1. monoclinic Al2Si2S5O (Cm, monoclinic): HSE06 lattice constant a 5.702 Å, lattice constant b 9.992 Å, lattice constant c 6.175 Å, density 2.718 g/cm³, mean distance to the nearest neighbour 2.018 Å, β of the conventional cell 95.81 °
2. rhombohedral CeHI2 (R3m, rhombohedral): r2SCAN+D3(BJ) largest spin moment on one atom 0.936 μB
3. orthorhombic LuVO3 (Pnma, orthorhombic), pressure: 15 GPa: PET-OMat-S (machine-learned potential) volume 10 Å³ per atom
4. orthorhombic C2N2Te (Cmce, orthorhombic), pressure: 1.5 GPa: HSE06+D3 lattice constant a 9.057 Å, lattice constant b 6.993 Å, lattice constant c 12.78 Å, density 2.949 g/cm³, mean distance to the nearest neighbour 1.340 Å, shortest distance from Te to its first shell of neighbours 2.080 Å
5. tetragonal Cd2GeSiN4 (I-42m, tetragonal), under biaxial strain of +3% in the (001) plane: mBJ electron effective mass 0.22 electron masses
6. hexagonal Hf5Ga3 (P6_3/mcm, hexagonal): PET-OMAD-S (machine-learned potential) formation energy -0.5 eV per atom; vs lab value: formation enthalpy = -360 kJ/mol (give or take 0.022, by direct synthesis calorimetry)
7. orthorhombic ordered Si0.5Ge0.4Sn0.1 (Imm2, orthorhombic): PET-OMat-S (machine-learned potential) shear modulus (Hill average) 45.98 GPa, Young's modulus (Hill average) 112.5 GPa, Poisson's ratio (Hill average) 0.224, Vickers hardness (empirical estimate) 6.943 GPa, longitudinal speed of sound in a polycrystal 5.716 km/s, transverse speed of sound in a polycrystal 3.409 km/s
8. BeCu2GeS4 (Ama2): B3PW91 median energy of the optical transitions 6.963 eV
9. orthorhombic Ni3Au2AgPb2 (Amm2, orthorhombic): r²SCAN volume 18 Å³ per atom
10. CoPdNi4 (C2/m), +3% uniaxial strain along [100]: r²SCAN density of states within about 0.2 eV of the Fermi level 0.970 states/eV per atom, spin polarisation near the Fermi level -71.24 %, largest spin moment on one atom 2.067 μB, energy relative to the unstrained cell 4.938 meV/atom, uniaxial stress, positive in tension 4.730 GPa
11. orthorhombic MgHg3STe3 (Amm2, orthorhombic): HSEsol theoretical smallest direct gap 0.166 eV
12. tetragonal BaSrZn2Cl8 (I-4, tetragonal): PET-OMat-S (machine-learned potential) (remark: without LO-TO splitting) highest zone-center phonon 267 cm⁻¹
13. MnAlSn (P4/nmm), spins parallel: PBEsol magnetic moment 0.6 μB per atom
14. trigonal NaAcFeH6 (P3m1, trigonal): HSE06 electron effective mass 0.98 electron masses
15. AlSe, ultrathin sheet: GLLB-SC theoretical smallest direct gap 4.107 eV
16. orthorhombic NdGaO3: PBEsol lattice constant a 5.509 Å, lattice constant b 7.666 Å, lattice constant c 5.406 Å, density 7.621 g/cm³, mean distance to the nearest neighbour 2.048 Å, shortest distance from Nd to its first shell of neighbours 2.337 Å; vs lab value: a = 5.495, b = 7.687, c = 5.418 Å (diffraction, on the paper's own axes), density = 7.561 g/cm³ (perovskite, from unit-cell volume)
17. orthorhombic BaScCuTe2Se (Cmc2_1, orthorhombic): PET-OMat-S (machine-learned potential) volume 28 Å³ per atom
18. tetragonal Rb2SBr4 (I4/mmm, tetragonal): MACE-MPA-0+D3(BJ) (machine-learned potential) bulk modulus 13 GPa
19. monoclinic YAu3As2 (C2/m, monoclinic): PBEsol density 11.48 g/cm³, mean distance to the nearest neighbour 2.599 Å, lattice constant a 15.70 Å, lattice constant b 4.309 Å, lattice constant c 7.588 Å, β of the conventional cell 110.8 °
20. tetragonal BaRhIrSn2 (I-4m2, tetragonal): PBEsol lowest optical phonon at the zone centre (negative if imaginary) 80.51 cm⁻¹
21. trigonal Ni2Au4Cu3Sn3 (P3m1, trigonal): PBEsol (remark: doubtful: the cells may differ in a second way, such as a distortion that only some of them made, so their differences needn't come from the stated change) density of states within about 0.4 eV of the Fermi level 0.439 states/eV per atom
22. monoclinic Cd4MgSTe4 (Cm, monoclinic): PBEsol volume 32 Å³ per atom
23. ScHfRuIn (P4mm): BEEF-vdW lowest optical phonon at the zone centre (negative if imaginary) 95.87 cm⁻¹
24. tetragonal SnC9Si2 (P-4m2, tetragonal), uniaxial [110] strain of +2.4%: r2SCAN-L density of states within about 0.4 eV of the Fermi level 0.035 states/eV per atom
25. Lu3CuSnSe7 (P63): HSE06 theoretical band gap 1.9 eV
26. trigonal CdHg3Zn4S8 (P3m1, trigonal): r2SCAN+rVV10 formation energy -0.7 eV per atom
27. C14H16Cu2N8S4 (P-1): r2SCAN+D3(BJ) volume 11 Å³ per atom; vs lab value: volume = 11.05 Å³/atom (100 K, diffraction)
28. Mo6SnGe (P4/mmm): HSE06 formation energy 0.2 eV per atom
29. rhombohedral Sr2RhAl (R3m, rhombohedral): PET-OMat-S (machine-learned potential) volume 34 Å³ per atom
30. c-BN, shear strain of +3.6% between the [110] and [001] directions: v2-sregTM median energy of the optical transitions 12.63 eV
31. monoclinic CaMg5ZnCu (C2/m, monoclinic): MACE-MPA-0 (machine-learned potential) transverse speed of sound in a polycrystal 2.371 km/s, elastic Debye temperature 279.3 K
32. Cs4Rb4ZnHgBi4 (C2/m), at 1.5 GPa: HSE06 electron effective mass 0.24 electron masses